Calculations on tetragonal GeS2 (I-42d) with PET-OMAD-S (machine-learned potential) yield a volume of 23.4 Å³ per atom. In experiments on it, the volume is 22.88 Å³/atom (diffraction).

With GGA-PBE, we obtain for lanthanum manganese carbide (LaMn4C4) (P4_2/n, #86) a volume of 10.2 Å³ per atom.